DFT results

CaSrCs2Br6 (Fm-3m) by hybrid DFT (HSE06) → computed VBM–CBM gap 5.56 eV
BaCN2 (P3121) by hybrid DFT (HSE06) → computed VBM–CBM gap 4.25 eV
C3H16Cd2N2O14S3 (P-1) by r2SCAN+rVV10 → computed VBM–CBM gap 4.94 eV
CsPuCl4 (P21/c) by r2SCAN+U → computed VBM–CBM gap 1.81 eV
Ti3ZrBa4O12 (I4mm) by GW (G0W0@r2SCAN) → computed VBM–CBM gap 3.80 eV
TaRhNiO6 (P4_2nm) by hybrid DFT (HSE06) → computed VBM–CBM gap 1.16 eV
AsP (R3m) by hybrid DFT (HSE06) → computed VBM–CBM gap 0.00 eV; vs experimental value: AsP (alloy, Cmce): band gap 0.23 eV (FTIR absorption)
SrTi4O8 (P-1) by GW (G0W0@HSE06) → computed VBM–CBM gap 2.20 eV